{"formula": "Ti3CN", "sg": "P3_112", "xc": "r2SCAN", "mass per unit volume [g cm⁻³]": 4.81, "cohesive energy Ec [eV atom⁻¹]": 6.58, "electronic density of states at the Fermi level N(EF) [per eV per atom]": 0.491}
{"formula": "Cu3TaTe4", "sg": "P-43m", "case": "neutral Cu vacancy", "xc": "r2SCAN", "net moment change per monovacancy (ΔM_vac) [μB]": 0.00}
{"formula": "K2Hf2SnO7", "sg": "Pnma", "xc": "r2SCAN", "compression modulus [GPa]": 95}
{"formula": "SrGaSbO", "sg": "R3m", "xc": "HSE06", "calculated VBM–CBM gap [eV]": 1.69}
{"formula": "Cd2Zn2(SH)S3Br", "sg": "P2_1/m", "xc": "the Wannier-Mott model (on r²SCAN's masses and permittivity)", "remark": "by the Wannier-Mott model", "calculated binding energy of the exciton associated with the optical gap [eV]": 0.11}
{"formula": "CsRbIn2F6", "sg": "Pc", "xc": "r²SCAN+rVV10", "mass per unit volume [g cm⁻³]": 4.60, "decomposition energy (negative if stable) [meV atom⁻¹]": 56, "cohesive energy Ec [eV atom⁻¹]": 3.97}
{"formula": "La5Sn3Se", "sg": "P6_3/mcm", "case": "(0001) slab", "xc": "LDA", "surface formation energy [J/m²]": 0.97}
{"formula": "Mn2FeH6", "sg": "Fm-3m", "xc": "r2SCAN", "mass per unit volume [g cm⁻³]": 4.65, "decomposition energy (negative if stable) [meV atom⁻¹]": -82, "cohesive energy Ec [eV atom⁻¹]": 2.90}
{"formula": "WTe5S4O30", "sg": "P-1", "xc": "r²SCAN+D4", "total magnetic moment per atom [μ_B/atom]": 0.00}
{"formula": "Lu15MgTi7SbO40", "sg": "P1", "xc": "r²SCANh", "mass per unit volume [g cm⁻³]": 7.05, "decomposition energy (negative if stable) [meV atom⁻¹]": 73}
{"formula": "PtReN2", "sg": "P6_3/mmc", "xc": "PBEsol", "shear modulus [GPa]": 171, "Young's modulus [GPa]": 440}
{"formula": "monoclinic La2SiO5", "xc": "an estimate of Ce³⁺'s light (PBEsol ΔSCF and a learned potential's force constants, scaled to measurement)", "estimated Ce³⁺ 5d→4f emission energy [eV]": 3.41}
{"formula": "YGaSe2", "sg": "R-3m", "xc": "DD-r²SCANH with spin-orbit coupling", "calculated VBM–CBM gap [eV]": 1.10}
{"formula": "Ba4Sn3O10", "sg": "I4/mmm", "xc": "a calculation of effective masses (r²SCAN on HSE06's structure, without spin-orbit coupling)", "mean hole effective mass mh* [m0]": 4.22, "effective hole mass mh* along the direction of smallest mass [m0]": 3.99, "maximum eigenvalue of the hole effective-mass tensor [m0]": 4.35, "hole density-of-states effective mass [m0]": 8.27, "splitting between the top two valence bands at the VBM [eV]": 0.04, "minimum splitting between the top two valence bands near the VBM [eV]": 0.00}
{"formula": "Ta4PtZn2", "sg": "Immm", "xc": "r2SCAN", "mass per unit volume [g cm⁻³]": 15.17, "cohesive energy Ec [eV atom⁻¹]": 5.93, "electronic density of states at the Fermi level N(EF) [per eV per atom]": 0.622}
{"formula": "pyrochlore Lu2Ti2O7", "sg": "Fd-3m", "measured": "density = 7290 kg/m³, or 7.29 g/cm³", "xc": "r2SCAN", "mass per unit volume [g cm⁻³]": 7.41, "cohesive energy Ec [eV atom⁻¹]": 7.04}
{"formula": "YCu3Al2", "sg": "Cmmm", "xc": "r2SCAN", "mass per unit volume [g cm⁻³]": 5.89, "decomposition energy (negative if stable) [meV atom⁻¹]": -11, "cohesive energy Ec [eV atom⁻¹]": 4.28, "electronic density of states at the Fermi level N(EF) [per eV per atom]": 0.38}
{"formula": "Fe3Ga2", "sg": "C2/m", "case": "(001) slab, slab: large", "xc": "RPBE", "O adsorption energy (RPBE) [eV]": -0.15}
{"formula": "In2Ge2O7", "sg": "P2_1/c", "xc": "r²SCAN+rVV10", "CB to CB+1 separation ΔE at the CBM k-point [eV]": 2.65, "minimum splitting between the top two valence bands near the VBM [eV]": 0.00, "effective hole mass mh* along the direction of smallest mass [m0]": 1.58, "maximum eigenvalue of the hole effective-mass tensor [m0]": 10.85, "energy separation between the VBM and the opposite-spin valence band edge [eV]": 0.00, "splitting between the top two valence bands at the VBM [eV]": 0.16}
{"formula": "CsNa2VS4", "sg": "I-42m", "case": "(301) surface", "xc": "r2SCAN", "surface formation energy [J/m²]": 0.28}
{"formula": "BaRhPdInSn", "sg": "P4/nmm", "xc": "r2SCAN", "enthalpy of formation [eV atom⁻¹]": -0.63}
{"formula": "CoIrSi2", "sg": "P21/m", "case": "(011) surface, no spin", "xc": "r2SCAN", "surface formation energy [J/m²]": 1.81}
{"formula": "Co2P", "sg": "Fm-3m", "case": "(110) surface", "xc": "RPBE", "H adsorption energy (RPBE) [eV]": -0.49, "E_ads of OH (RPBE) [eV]": -0.51, "H adsorption energy minus OH adsorption energy (RPBE) [eV]": 0.02}
{"formula": "LiMg2Pt", "sg": "Fm-3m", "xc": "r2SCAN", "shear modulus [GPa]": 37, "Young's modulus [GPa]": 97}
{"formula": "GaTi4N3", "sg": "P63/mmc", "xc": "r2SCAN", "shear modulus [GPa]": 158, "Young's modulus [GPa]": 381}
{"formula": "Cd2TeSe", "sg": "P-4m2", "xc": "r²SCAN+rVV10", "calculated VBM–CBM gap [eV]": 0.92}
{"formula": "Li3SbSe4", "sg": "Pmn2_1", "xc": "r²SCAN+rVV10", "compression modulus [GPa]": 27}
{"formula": "LaNi2Rh3", "sg": "P6/mmm", "xc": "r2SCAN", "mean formation energy of a set of vacancies [eV]": 1.95}
{"formula": "Cd7(BF4)2S6", "sg": "P1", "case": "non-spin-polarized", "xc": "r²SCAN+rVV10", "calculated smallest direct band-gap energy Eg,dir [eV]": 1.73}
{"formula": "Nb5Se4", "sg": "I4/m", "xc": "r²SCAN+rVV10", "total magnetic moment per atom [μ_B/atom]": 0.00}
{"formula": "NaLiBi2Se4", "sg": "P2/m", "xc": "r²SCAN+rVV10", "ionisation energy of a hydrogen-like donor [meV]": 0.5, "effective Bohr radius of a hydrogenic donor [Å]": 153.9, "effective static dielectric constant seen by a point charge": 101.8}
{"formula": "Si6B15N14", "sg": "P-3", "xc": "r2SCAN", "enthalpy of formation [eV atom⁻¹]": -1.01}